{"formula": "A15 Mo3Ga", "xc": "DFT-PBEsol", "formation energy [eV per atom]": -0.2, "experiment": "formation enthalpy -66.4 kJ/mol (powder, high-temperature direct synthesis calorimetry)"}
{"formula": "intermetallic TaMo2", "sg": "P-3m1", "xc": "PET-MAD-S 1.6 (machine-learned potential)", "formation energy [eV per atom]": -0.1}
{"formula": "ordered Ge0.5Si0.5O2", "sg": "I-4", "xc": "MACE-MPA-0 (machine-learned potential)", "formation energy [eV per atom]": -2.4}
{"formula": "magnesite (MgCO3)", "sg": "R-3c", "xc": "DFT-r2SCAN", "remark": "doubtful: it includes the strain energy of another functional's geometry", "formation energy [eV per atom]": -2.3, "experiment": "formation enthalpy -1095.8 kJ/mol (298 K)"}
{"formula": "mercury zinc arsenide HgZnAs", "sg": "F-43m", "xc": "AM05", "formation energy [eV per atom]": 0.2}
{"formula": "Si2As2O", "sg": "Cmc21", "xc": "PBE+D3", "remark": "doubtful: it includes the strain energy of another functional's geometry", "formation energy [eV per atom]": -0.7}
{"formula": "MgGeN2", "sg": "R-3m", "xc": "PET-OMAD-S (machine-learned potential)", "formation energy [eV per atom]": -0.5}
{"formula": "strontium nitride Sr2N", "sg": "R-3m", "xc": "PBEsol+D3(BJ)", "remark": "doubtful: it includes the strain energy of another functional's geometry", "formation energy [eV per atom]": -0.7}